Calculated properties

Al5PAs3Sb [R3m]; r2SCAN0; calculated E_g^dir: 2.464 eV
Ba2AuSb [Fm-3m]; HSE06; calculated E_g^dir: 1.353 eV
Y5ScN6 [C2/m]; HSE06; calculated E_g^dir: 1.594 eV
CaHfO3 [R-3]; DD-RSH-CAM; calculated E_g^dir: 8.312 eV
B2NP [Pmn21], -1.5% uniaxial strain along [010]; GFN1-xTB (tight binding); calculated E_g^dir: 2.153 eV
Cu2CdSnSe2Te2 [Fmm2]; HSE06 (remark: doubtful); calculated E_g^dir: 0.528 eV
RbIO3 [Pmn21], on the lattice of CsIO3; PBE0-1/3+SOC; calculated E_g^dir: 5.885 eV [lab value: unstrained RbIO3 (R3m): band gap 4.0 eV (powder)]
BaYAgTe3 [Cmcm]; LDA; calculated E_g^dir: 0.967 eV
TiSiC2 [P63mc], on the lattice of HfSiC2; HSE06; calculated E_g^dir: 1.802 eV
2H-SnS2, +2.25% shear strain between [1-100] and [0001]; RS-DDH; calculated E_g^dir: 2.761 eV [lab value: unstrained SnS2 (P-3m1): smallest direct gap 2.88 eV (optical measurement)]
Zn3STe2 [Imm2]; HISS+SOC; calculated E_g^dir: 2.279 eV
Cs2PdS2 [Immm]; PBEsol; calculated E_g^dir: 1.445 eV
AlBF4 [I-42m], on the lattice of GaBF4; r²SCAN; calculated E_g^dir: 3.991 eV
Mo2S2SeTe [Cm], -2% biaxial strain in the (100) plane; SG4; calculated E_g^dir: 1.218 eV
K2InBiI6 [R-3]; PBEsol+D3(BJ); calculated E_g^dir: 1.108 eV
MgCd2Te3 [P3m1]; PBEsol; calculated E_g^dir: 1.046 eV
HgMgSe2 [Pmc21]; HSE06; calculated E_g^dir: 1.571 eV
scheelite-type CaWO4, +3% uniaxial strain along [001], other dimensions held; DD-RSH-CAM; calculated E_g^dir: 7.575 eV
Cd2Hg2STe3 [P3m1]; HSE06; calculated E_g^dir: 0.239 eV
ScInAl2N4 [C2/m], +1.6% biaxial strain in the (100) plane; GW (G₀W₀@r2SCAN); calculated E_g^dir: 3.539 eV
Cu2ZnSiS4 [Pmn21], +1.5% uniaxial strain along [001]; evGW0@r2SCAN; calculated E_g^dir: 2.426 eV [lab value: unstrained Cu2ZnSiS4 (wurtz-stannite, Pmn21): smallest direct gap 3.32 eV (300 K)]
SnCl3Br [Pmn21], at 4.5 GPa; LDA; calculated E_g^dir: 2.396 eV
BaAuSeF [P4/nmm]; r²SCAN; calculated E_g^dir: 0.778 eV
LaGe2NbO8 [I-4m2]; DD-RSH-CAM; calculated E_g^dir: 5.340 eV
SrCa5P3At3 [Cm], at 1.5 GPa; WC; calculated E_g^dir: 1.792 eV
AgAsSe2 [R3m]; PBE0; calculated E_g^dir: 1.706 eV [lab value: AgAsSe2 (rocksalt (B1), Fm-3m): band gap 0.9 eV]
Ba2LaNbO6 [R-3], -0.8% biaxial strain in the (0001) plane; WC; calculated E_g^dir: 3.271 eV
Ca4NPTe [Cmcm], on the lattice of Ca4NAsTe; DD-r2SCANH; calculated E_g^dir: 2.204 eV
MgSiO3 [Ibam], +2.25% shear strain between [001] and [010]; BEEF-vdW; calculated E_g^dir: 4.965 eV [lab value: unstrained MgSiO3 (enstatite, Pbca): band gap 8.8 eV (300 K, normal-incidence specular reflectance)]
BaSrSe2O6 [R-3]; HISS; calculated E_g^dir: 6.795 eV; orientationally averaged effective hole mass (harmonic average): 1.873 m_e; modulus of rigidity (Hill average): 21.26 GPa; isotropic Young's modulus in the Voigt–Reuss–Hill (VRH) scheme: 55.87 GPa; C11: 105.2 GPa; C12: 46.39 GPa
GaAl2N3 [Imm2], at 3 GPa; PBEsol; calculated E_g^dir: 3.314 eV [lab value: GaAl2N3 (alloy, P63mc): band gap 4.87 eV (film, optical transmittance and reflectance)]
Mg2Cd3Se5 [R-3m], on the lattice of Mg2Cd3S5; r²SCAN; calculated E_g^dir: 1.331 eV